At the r²SCAN+rVV10 level, tetragonal Ag$_{4}$PtSe$_{3}$ (I4/m, no. 87) shows an E$_{form}$ of 0.0 eV/atom.
At the r²SCAN+rVV10 level, triclinic FI$_{2}$Sb (P$\bar{1}$, no. 2) shows a shear modulus of 4 GPa and a Young's modulus (Y) of 11 GPa.
When NiS2 (Pa-3) is measured, the highest zone-centre phonon is 490 cm⁻¹ (Raman). At the r2SCAN level, NiS2 (Pnnm) shows a lowest zone-centre optical mode frequency of 124 cm-1 and a highest Γ-point phonon frequency without LO–TO splitting of 496 cm-1.
At the r2SCAN level, rhombohedral Cu$_{2}$F$_{9}$K$_{3}$ (R$\bar{3}$c, no. 167) shows a max. atomic moment of 1.17 Bohr magnetons, a magnetization of 0.00 T and an energy of the lowest non-ferromagnetic order relative to the ferromagnetic state of -2 meV per magnetic atom.
At the r2SCAN level, monoclinic Co$_{2}$CuGe$_{3}$ (P2$_{1}$/c, no. 14) shows a volume per atom of 13 Å³/atom.
At the HSE06 level, orthorhombic Ba$_{5}$O$_{13}$Ta$_{2}$W$_{2}$ (Cmcm, no. 63) shows a calculated band gap of 0.6 eV.
According to r2SCAN, a (110) slab of D03 triiron aluminide has a surface formation energy of 2.1 J/m2.
At the r2SCAN level, monoclinic GaLi$_{2}$Mn$_{2}$Te$_{5}$ (Cc, no. 9) shows a net magnetic moment μ of 0.9 μ_B/atom.
At the r2SCAN level, cubic AgCsF$_{6}$ (Pa$\bar{3}$, no. 205) shows a ρ of 4.08 g/cc, an E$_{hull}$ (compound itself excluded from the hull) of -42 meV per atom and an energy of cohesion of 2.61 eV/atom.
In experiments on MgF2 (P42/mnm), the volume is 10.73 Å³/atom (diffraction). At the r²SCAN0 level, PdF2-type magnesium fluoride shows a volume per atom of 10 Å³/atom.
At the r2SCAN level, monoclinic Li$_{2}$O$_{3}$Ta (Pc, no. 7) shows a calculated band gap of 1.3 eV.
According to r²SCAN+U, rutile molybdenum dioxide (P4$_{2}$/mnm, no. 136) (remark: not an altermagnet) has a degree of spin polarisation of a current flowing in the best direction of 0.00 %, a maximal altermagnetic spin-splitting energy of 0.00 eV and a mean altermagnetic band splitting of 0.000 eV.
At the HSE06 level, ZrP2S6 (P42/m) shows a calculated lowest direct bandgap of 2.83 eV.
At the r2SCAN level, tetragonal AgAl$_{2}$Cr (P4/mmm, no. 123) shows an E$_{form}$ of 0.1 eV/atom.
According to r2SCAN, TiPd5Se (P4/mmm) has a net magnetic moment μ of 0.0 μ_B/atom.
According to r2SCAN, orthorhombic InSi$_{2}$SrTi (Pmn2$_{1}$, no. 31) has a ρ of 4.21 g/cc, an E$_{hull}$ (compound itself excluded from the hull) of 305 meV per atom, an energy of cohesion of 3.97 eV/atom and a N(E$_{F}$) of 0.59 per eV per atom.
At the r2SCAN level, orthorhombic AgMn$_{3}$ (Cmcm, no. 63) shows a shear modulus of 42 GPa and a Young's modulus (Y) of 109 GPa.
At the r²SCAN+U level, triclinic AlLaMnO$_{4}$ (P1, no. 1) shows a volume per atom of 11 Å³/atom.
According to r2SCAN, a (010) slab of orthorhombic H$_{15}$Hf$_{2}$Sc$_{6}$ (Imm2, no. 44) has a surface formation energy of 1.5 J/m2.
At the r2SCAN level, tetragonal CrMn$_{2}$Pd (P4/mmm, no. 123) shows an E$_{form}$ of -0.2 eV/atom.
According to r2SCAN, AgZnAlO3 (C2/m) has a ρ of 5.96 g/cc, an E$_{hull}$ (compound itself excluded from the hull) of 66 meV per atom and an energy of cohesion of 4.68 eV/atom.
At the the learned potential PET-OMATPES, at its own relaxed structure and not DFT's level, CeNb2Sb4 (C2/m) shows a mean atomic volume of the MLFF-optimized structure of 26.32 Å³/atom, a MLFF-predicted E$_{form}$ after MLFF relaxation of -0.483 eV/atom and an energy relative to competing phases from a machine-learning potential at its own optimized geometries of 162 meV per atom.
At the r²SCAN+rVV10 level, monoclinic ClF$_{3}$Tc (P2$_{1}$/c, no. 14) shows an E$_{form}$ of -2.0 eV/atom.
At the r2SCAN level, HfNb2S (P4/nmm) shows a shear modulus of 46.5 GPa and a Young's modulus (Y) of 118 GPa.